DFT results

compound & space group & case & method & remark & calculated bandgap energy [eV] & observed \\
\hline
wolframite-type GaTaO$_4$ & P2/c, monoclinic & (001)-plane biaxial strain: -1.2% & GW (G0W0 from HSE06) & - & 5.81 & unstrained GaTaO4 (P2/c): band gap = 4.61 eV (powder, diffuse reflectance) \\
tetragonal MgNbSb & P4/nmm, tetragonal & - & rev-vdW-DF2 & - & 0.00 & - \\
Cu2SnGeO6 & Pmm2 & - & rVV10 & not the ground state & 0.00 & - \\
tetragonal Fr$_2$LiScBr$_2$Cl$_4$ & I4/mmm, tetragonal & - & DFT-HSE06 & - & 4.87 & - \\
tetragonal AgAlSiTe$_4$ & I$\bar{4}$, tetragonal & - & DD-RSH-CAM & - & 2.01 & - \\
orthorhombic CsTlSiCl$_5$Br & Imm2, orthorhombic & constrained to the CsTlGeCl$_5$Br lattice & DFT (LDA) & - & 2.37 & - \\
orthorhombic Hf$_3$TaN$_4$ & Pmm2, orthorhombic & uniaxially strained by +0.75% along [100] & DFT-PBEsol & - & 0.00 & - \\
B19 TiPt & Pmma, orthorhombic & +1.12% [100]/[010] shear strain & BEEF-vdW & - & 0.00 & - \\